Simulation summary

Measurements on TiO2 (Pnma) find a = 9.459, b = 2.958, c = 4.902 Å (diffraction, on the paper's own axes). Measurements on unstrained TiO2 (TiO2-R (ramsdellite), Pnma) find a density of 3.87 g/cm³. r2SCAN predicts that ramsdellite-type TiO2 (+1.2% biaxial strain parallel to (100)) has a lattice constant a of 9.318 Å, a lattice constant b of 2.995 Å, a lattice constant c of 4.945 Å, a density of 3.844 g/cm³, a mean distance to the nearest neighbour of 1.880 Å and a shortest distance from O to its first shell of neighbours of 1.867 Å.
r2SCAN gives CuPt-ordered AlGaAs2 (space group R3m, #160) (-0.75% biaxial strain parallel to (0001)) a lattice constant a of 3.982 Å, a lattice constant c of 19.71 Å, a density of 4.537 g/cm³, a mean distance to the nearest neighbour of 2.444 Å, a shortest distance from As to its first shell of neighbours of 2.441 Å and a longest distance from As to its first shell of neighbours of 2.457 Å.
When unstrained HfSiO4 (hafnon (zircon type), I41/amd) is measured, a = 6.572, c = 5.963 Å (synthetic). When unstrained HfSiO4 (hafnon, zircon type, I41/amd) is measured, the density is 7 g/cm³. HSE06 predicts that zircon-type HfSiO4 (+1% biaxial strain parallel to (110)) has a lattice constant a of 6.587 Å, a lattice constant c of 6.019 Å, a density of 6.884 g/cm³, a mean distance to the nearest neighbour of 1.709 Å, a shortest distance from O to its first shell of neighbours of 1.626 Å and a longest distance from O to its first shell of neighbours of 1.626 Å.
r2SCAN gives ZnFeY2C (space group P4/mmm, #123) (under uniaxial strain of +3.6% in the [110] direction) a lattice constant a of 5.001 Å, a lattice constant c of 3.628 Å, a density of 5.700 g/cm³, a mean distance to the nearest neighbour of 2.344 Å, a shortest distance from Fe to its first shell of neighbours of 1.814 Å and a longest distance from Fe to its first shell of neighbours of 1.814 Å.
r2SCAN predicts that ZnAu3La4 (space group P4/mmm, #123) (pressure: 8 GPa) has a lattice constant a of 3.668 Å, a lattice constant c of 14.36 Å, a density of 10.41 g/cm³, a mean distance to the nearest neighbour of 3.143 Å and a mean distance from the Au site to its 14 nearest neighbours of 3.375 Å.
r2SCAN predicts that AlScN2 (space group P4/mmm, #123) (-0.8% biaxial strain parallel to (001)) has a lattice constant a of 3.025 Å, a lattice constant c of 4.348 Å, a density of 4.171 g/cm³, a mean distance to the nearest neighbour of 2.139 Å, a shortest distance from N to its first shell of neighbours of 2.139 Å and a longest distance from N to its first shell of neighbours of 2.174 Å.
r2SCAN predicts that Ge4C (space group R3m, #160) (+1% biaxial strain parallel to (0001)) has a lattice constant a of 3.758 Å, a lattice constant c of 45.92 Å, a density of 5.367 g/cm³, a mean distance to the nearest neighbour of 2.192 Å, a shortest distance from Ge to its first shell of neighbours of 1.987 Å and a longest distance from Ge to its first shell of neighbours of 2.452 Å.
In experiments on SO2 (Aea2), a = 6.07, b = 5.94, c = 6.14 Å (143 K, diffraction, on the paper's own axes). r2SCAN+D3(BJ) predicts that SO2 (space group Aea2, #41) (remark: doubtful) has a lattice constant a of 5.902 Å, a lattice constant b of 5.831 Å and a lattice constant c of 6.059 Å.
r2SCAN gives HfSn2O6 (space group P-31m) (+1.2% uniaxial strain along [0001]) a lattice constant a of 5.237 Å, a lattice constant c of 4.603 Å, a density of 7.774 g/cm³, a mean distance to the nearest neighbour of 2.073 Å, a shortest distance from Sn to its first shell of neighbours of 2.068 Å and a longest distance from Sn to its first shell of neighbours of 2.068 Å.
r2SCAN gives HgMg3S4 (space group P-43m, #215) a lattice constant a of 5.719 Å, a density of 3.566 g/cm³, a mean distance to the nearest neighbour of 2.462 Å, a shortest distance from Hg to its first shell of neighbours of 2.568 Å and a longest distance from Hg to its first shell of neighbours of 2.568 Å.
PBEsol predicts that CsRbKSb (space group F-43m) has a lattice constant a of 8.645 Å, a density of 3.899 g/cm³ and a mean distance to the nearest neighbour of 3.743 Å.
r2SCAN gives Sn2GeSiO8 (space group C2/m, #12) a lattice constant a of 9.046 Å, a lattice constant b of 5.990 Å, a lattice constant c of 4.541 Å, a density of 6.293 g/cm³, a mean distance to the nearest neighbour of 1.856 Å and a β of the conventional cell of 91.18 °.
PBEsol predicts that ScGeTe (space group P4/nmm, #129) has a lattice constant a of 3.834 Å, a lattice constant c of 8.682 Å, a density of 6.381 g/cm³ and a mean distance to the nearest neighbour of 2.830 Å.
In experiments on BiTeBr (P3m1), the density is 6.65 g/cm³ (experimental density). r2SCAN+D3(BJ) gives BiTeBr (space group P21/m, #11) a lattice constant a of 7.458 Å, a lattice constant b of 4.281 Å, a lattice constant c of 7.254 Å, a density of 6.390 g/cm³, a mean distance to the nearest neighbour of 3.040 Å and a mean distance from Bi to its 6 nearest neighbours of 3.061 Å.
r2SCAN gives AuNa4Br2Cl (space group P2/m, #10) a lattice constant a of 7.192 Å, a lattice constant b of 4.128 Å, a lattice constant c of 7.258 Å, a density of 3.954 g/cm³, a mean distance to the nearest neighbour of 2.912 Å and a β of the conventional cell of 109.3 °.
r2SCAN predicts that W3MoC4 (space group Amm2) has a lattice constant a of 2.912 Å, a lattice constant b of 5.663 Å, a lattice constant c of 10.09 Å, a density of 13.89 g/cm³ and a mean distance to the nearest neighbour of 2.195 Å.
r2SCAN predicts that Mo5V3 (space group P4/mmm, #123) (pressure: 4 GPa) has a lattice constant a of 3.067 Å, a lattice constant c of 12.26 Å, a density of 9.111 g/cm³, a mean distance to the nearest neighbour of 2.649 Å, a shortest distance from Mo to its first shell of neighbours of 2.641 Å and a longest distance from Mo to its first shell of neighbours of 2.671 Å.
HSE06+D3 gives AlSBr (space group C2/m, #12) a lattice constant a of 14.27 Å, a lattice constant b of 3.691 Å, a lattice constant c of 6.800 Å, a density of 2.774 g/cm³, a mean distance to the nearest neighbour of 2.259 Å and a β of the conventional cell of 111.8 °.
r2SCAN predicts that BaO3 (space group Aea2, #41) (pressure: 5 GPa) has a lattice constant a of 5.596 Å, a lattice constant b of 7.231 Å, a lattice constant c of 6.109 Å, a density of 4.979 g/cm³, a mean distance to the nearest neighbour of 1.742 Å and a shortest distance from Ba to its first shell of neighbours of 2.652 Å.
r2SCAN predicts that Co3Fe2Ge (space group P-3m1, #164) (under uniaxial strain of -2% in the [0001] direction) has a lattice constant a of 4.045 Å, a lattice constant c of 4.853 Å, a density of 8.720 g/cm³, a mean distance to the nearest neighbour of 2.414 Å, a shortest distance from Fe to its first shell of neighbours of 2.408 Å and a longest distance from Fe to its first shell of neighbours of 2.855 Å.
r2SCAN gives InAl4Sb5 (space group I-4m2) (-1.6% biaxial strain in the (001) plane) a lattice constant a of 4.350 Å, a lattice constant c of 31.72 Å, a density of 4.601 g/cm³, a mean distance to the nearest neighbour of 2.678 Å, a shortest distance from Sb to its first shell of neighbours of 2.660 Å and a longest distance from Sb to its first shell of neighbours of 2.791 Å.
rVV10 predicts that SbNTe (space group P21/c, #14) (+1% biaxial strain parallel to (001)) has a lattice constant a of 8.849 Å, a lattice constant b of 4.841 Å, a lattice constant c of 9.894 Å, a density of 4.180 g/cm³, a mean distance to the nearest neighbour of 2.242 Å and a shortest distance from Te to its first shell of neighbours of 2.810 Å.
r2SCAN gives HgYCsBr6 (space group P312, #149) a lattice constant a of 7.281 Å, a lattice constant c of 8.153 Å, a density of 4.001 g/cm³, a mean distance to the nearest neighbour of 2.904 Å, a shortest distance from Y to its first shell of neighbours of 2.808 Å and a longest distance from Y to its first shell of neighbours of 2.808 Å.
r2SCAN gives PbAg2SrCl6 (space group R-3, #148) (pressure: 1.5 GPa) a lattice constant a of 6.907 Å, a lattice constant c of 20.06 Å, a density of 4.346 g/cm³, a mean distance to the nearest neighbour of 2.713 Å, a shortest distance from Cl to its first shell of neighbours of 2.676 Å and a longest distance from Cl to its first shell of neighbours of 2.863 Å.